At the PBEsol+D3 level, Cd4S3Te (P-4m2) (remark: doubtful) shows a mh* (harmonic average over directions) of 0.247 mₑ.
According to LDA+U, Ba2V2Se2OF2 (I4/mmm) (+1.5% axial strain in the [100] direction) (remark: not the ground state) has a largest atomic spin magnetic moment of 2.563 μ_B.
According to r²SCAN, Fe2Mn5CoAl4 (I4mm) has a magnetization M of 1.89 Bohr magnetons per atom.
At the PET-MAD-S 1.6 (machine-learned potential) level, CaRhZn2 (R3m) shows an elastic modulus C44 of 15.48 GPa, a Poisson's ratio (Voigt–Reuss–Hill average) of 0.305, a longitudinal wave velocity of the polycrystalline aggregate of 4.245 km/s, a polycrystalline shear wave velocity of 2.246 km/s and a Debye temperature from elastic constants of 274.6 K.
At the r²SCAN level, CsRbGeBrCl3 (Imm2) shows a me* of 0.18 mₑ.
At the rVV10 level, GeSbSe3 (R-3) (uniaxially strained by +1% along [1-100], zero transverse strain) shows a strain energy per atom of 0.618 meV/atom and a longitudinal stress in uniaxial tension (+) or compression (−) of 0.710 GPa.
At the PBEsol0 level, CsSnCl3 (I4/mcm) shows a mean atomic volume of 33.1 Å³ per atom. Experimentally, CsSnCl3 (Pm-3m) has a volume of 33.35 Å³/atom (diffraction).
At the HSE level, CsK2Br3 (Immm) shows a theoretical minimum direct band gap of 5.442 eV and a mh* (harmonic average over directions) of 1.494 mₑ.